{"formula": "Bi3AsSe6", "sg": "No. 160", "case": "under biaxial strain of +2% in the (0001) plane, other dimensions fixed", "xc": "HSE06+D3(BJ)", "theoretical bandgap energy [eV]": 0.54}
{"formula": "AuAgSn4", "sg": "No. 10", "xc": "DFT (PBEsol)", "electronic DOS in a window of about ±0.2 eV centered on the Fermi energy [states/eV per atom]": 0.448, "polycrystalline shear modulus in the Voigt-Reuss-Hill approximation [GPa]": 5.52, "E_Hill [GPa]": 16.13, "isotropic Poisson ratio (VRH)": 0.462, "isotropic aggregate V_P [km/s]": 2.997, "transverse acoustic velocity v_T in polycrystalline form [km/s]": 0.796}
{"formula": "LaZrCo2", "sg": "No. 123", "xc": "r2SCAN meta-GGA", "atomic volume [Å³ per atom]": 18.2}
{"formula": "HfSn2GeO8", "sg": "No. 71", "xc": "DFT-LDA", "m_e* [mₑ]": 0.25}
{"formula": "CsLiCdS2", "sg": "No. 119", "xc": "r2SCAN meta-GGA", "lattice parameter a [angstrom]": 4.262, "lattice constant c [angstrom]": 14.31, "mass density [g/cm³]": 4.043, "mean nearest-neighbour (NN) spacing [angstrom]": 2.785}
{"formula": "IrSnSe", "sg": "No. 14", "xc": "SevenNet-0+D3(BJ) (machine-learned potential)", "incompressibility [GPa]": 126}
{"formula": "Hg2Zn3S4Se", "sg": "No. 160", "xc": "TPSSh", "theoretical bandgap energy [eV]": 0.50}
{"formula": "Ta5In3", "sg": "Cmmm", "xc": "PET-OMat-S (machine-learned potential)", "atomic volume [Å³ per atom]": 19.3}
{"formula": "MgGaPO", "sg": "No. 29", "xc": "HSE06 hybrid DFT", "theoretical E_g^dir [eV]": 2.680}
{"formula": "Ti2AlSb3", "sg": "No. 115", "xc": "HSE06 hybrid DFT", "theoretical bandgap energy [eV]": 0.00}
{"formula": "Al4NAs3", "sg": "Amm2", "xc": "r2SCAN meta-GGA", "remark": "without LO-TO splitting", "ω_max(Γ) [cm⁻¹]": 555}
{"formula": "t-LaVO4", "observed": "LaVO4 (P21/c): optical gap 3.4 eV (roughly, from a Tauc plot that assumes an indirect gap, at room temperature, by diffuse reflectance, on a polycrystal)", "xc": "HSE06 hybrid DFT", "theoretical bandgap energy [eV]": 4.68}